## Ag (Fm-3m)
PBE+D3(BJ) results
average volume per atom: 16.9 Å³ per atom
lab value: volume = 17.06 Å³/atom (diffraction)

## GaBP2 (P-4m2, #115)
r2SCAN results
average volume per atom: 15.8 Å³ per atom

## KNaTe (F-43m, #216)
SevenNet-0+D3(BJ) (machine-learned potential) results
average volume per atom: 37.9 Å³ per atom
lab value: KNaTe (Pnma): volume = 33.78 Å³/atom (diffraction)

## BeGeAsP (Pm, #6)
PET-OMat-S (machine-learned potential) results
average volume per atom: 19.0 Å³ per atom

## BaSr (Cmmm, #65)
MACE-MPA-0 (machine-learned potential) results
average volume per atom: 58.3 Å³ per atom

## α-MgH2 (P42/mnm)
r2SCAN results
average volume per atom: 10.0 Å³ per atom
lab value: volume = 10.27 Å³/atom (diffraction)

## Mg4ZnCd2O7 (Cm, #8)
r2SCAN+rVV10 results
average volume per atom: 10.5 Å³ per atom

## Tl6TaNbS4Se4 (Cmm2, #35)
PBE results
average volume per atom: 31.4 Å³ per atom

## InAlSbAs (Pmm2, #25)
PBE results
average volume per atom: 29.6 Å³ per atom

## C54 TiGe2 (Fddd)
PBEsol results
average volume per atom: 15.5 Å³ per atom
lab value: volume = 15.97 Å³/atom (diffraction)

## lithium tantalate (R-3c, #167)
WC results
average volume per atom: 10.6 Å³ per atom
lab value: LiTaO3 (R3c): volume = 10.57 Å³/atom (293 K, diffraction)

## InGa2PAs2 (I-4m2, #119)
PBEsol results
average volume per atom: 23.5 Å³ per atom

## HfZrH4 (C2/m)
PET-OMat-S (machine-learned potential) results
average volume per atom: 8.9 Å³ per atom

## Cd3Se2S (Cmc21, #36)
MACE-MPA-0 (machine-learned potential) results
average volume per atom: 28.9 Å³ per atom

## LiAsSe2 (Cc)
PET-OMAD-S (machine-learned potential) results
average volume per atom: 20.9 Å³ per atom
lab value: volume = 21.74 Å³/atom (100 K, diffraction)

## beta-tin
PBE results
average volume per atom: 28.2 Å³ per atom
lab value: volume = 27.06 Å³/atom (298 K, diffraction)

## NaLaHfZrO6 (I-4)
PBE results
average volume per atom: 13.6 Å³ per atom

## Cs4Pb4BrCl11 (Pm, #6)
PBEsol results
average volume per atom: 32.7 Å³ per atom

## IrPd3 (Pm-3m, #221)
PBE results
average volume per atom: 15.0 Å³ per atom

## stishovite (silica)
PBEsol results
average volume per atom: 7.9 Å³ per atom
lab value: volume = 7.75 Å³/atom (diffraction)

## ZnCdTiSnO6 (R3, #146)
LDA results
average volume per atom: 11.2 Å³ per atom

## Bi2BrI5 (Cm, #8)
PBE+D3(BJ) results
average volume per atom: 41.4 Å³ per atom

## La4Zr3O12 (R-3, #148)
MACE-MPA-0 (machine-learned potential) results
average volume per atom: 14.1 Å³ per atom

## InAl2Ga3N6 (Pm, #6)
TPSS results
average volume per atom: 11.9 Å³ per atom

## Ga3As2Sb (I-4m2)
MACE-MPA-0 (machine-learned potential) results
average volume per atom: 25.7 Å³ per atom

## zinc-blende aluminum antimonide
LDA results
average volume per atom: 28.8 Å³ per atom
lab value: volume = 28.86 Å³/atom (diffraction)

## Sn5Si3 (P-43m, #215)
PET-OMat-S (machine-learned potential) results
average volume per atom: 30.0 Å³ per atom

## Pd3Zn (P63/mmc)
PET-OMAD-S (machine-learned potential) results
average volume per atom: 14.2 Å³ per atom

## K4ICl3 (Pm-3m, #221)
PBEsol results
average volume per atom: 34.3 Å³ per atom

## Ta2PdS6 (C2/m, #12)
PBE+D3(BJ) results
average volume per atom: 18.7 Å³ per atom
lab value: volume = 19.25 Å³/atom (diffraction)

## GaAlPAs (P3m1)
PET-OMAD-S (machine-learned potential) results
average volume per atom: 21.5 Å³ per atom

## rhombohedral GST124
PET-MAD-S 1.6 (machine-learned potential) results
average volume per atom: 29.9 Å³ per atom